Computed values

Formula & Symmetry & Case & experiment & Method & Remark & Cell volume per atom [A^3/atom] \\
\hline
YbSnWO6 & P4mm & - & - & PBE & - & 14 \\
ZrVCN & #123 & - & - & PBE & doubtful & 11 \\
Co3NiSi4 & #146 & -3% biaxial strain parallel to (0001) & - & PBEsol & - & 10 \\
Hg3ZnS3Se & Pm & - & - & r2SCAN & - & 25 \\
LiCaPb2 & #216 & - & - & PBE & - & 29 \\
ordered GaAs0.75Sb0.25 & #8 & +1% biaxial strain parallel to (001) & - & PET-OMat-S (machine-learned potential) & - & 26 \\
Mg4SSe2Te & #156 & - & - & PET-OMAD-S (machine-learned potential) & - & 27 \\
2H-copper gallium oxide & - & - & CuGaO2 (R-3m): volume 11.32 Å³/atom (diffraction) & LDA & - & 11 \\
MnRh2Lu & #225 & - & - & PBE & - & 16 \\
CSi3 & #156 & - & - & GFN1-xTB (tight binding) & - & 16 \\
Ga2Pb & #164 & - & - & PBEsol+D3(BJ) & - & 22 \\
KAlMo2O8 & P-3m1 & at 4.5 GPa & - & optB88-vdW & - & 15 \\